Calculated properties

KTi3Sb5 (P6/mmm) by r2SCAN+rVV10 => D$_{calc}$ 5.33 g cm⁻³, decomposition energy ΔE$_d$ (compound minus competing phases) 62 meV atom⁻¹, cohesive energy 3.77 eV per atom, DOS at the Fermi level 0.51 per eV per atom
ordered In$_{0.5}$Al$_{0.5}$Sb$_{0.125}$As$_{0.875}$ (P1, triclinic) by r2SCAN+rVV10 => ΔH$_f$ -0.4 eV per atom
BaZnS$_2$ (Pnma, orthorhombic) by the study of doping limits (r2SCAN, against HSE06's band edges) => p-type pinning level E$_{pin}$ − E$_{VBM}$ 0.02 eV, n-type doping limit below the CBM 0.36 eV
AgBe2AlTe4 (Pmn21) by r2SCAN+rVV10 => bulk elastic modulus 55 GPa
columbite-type ZnV$_2$O$_6$ by HSE => calculated E$_{gap}$ 3.5 eV; vs expt.: ZnV2O6 (C2/m): band gap = 2.09 eV (powder, diffuse reflectance)
AgNbO$_3$ (R$\bar{3}$, rhombohedral) by r2SCAN+rVV10 => rigidity modulus 21 GPa, Young modulus 59 GPa
Mg$_3$Si$_2$Se$_6$ (P$\bar{3}$1c, trigonal) by r2SCAN+rVV10 => rigidity modulus 30 GPa, Young modulus 75 GPa
CoSbS$_3$ (Pnma, orthorhombic) by r²SCAN => rigidity modulus 35 GPa, Young modulus 84 GPa